K2Ni3S4 [No. 70]; CHGNet 0.3.0 (machine-learned potential); volume 21 Å³/atom; vs observed: volume 20.80 Å³/atom (diffraction)
ordered Cd0.2Hg0.4Mg0.4S0.8Se0.2 [No. 44]; r²SCAN; volume 20 Å³/atom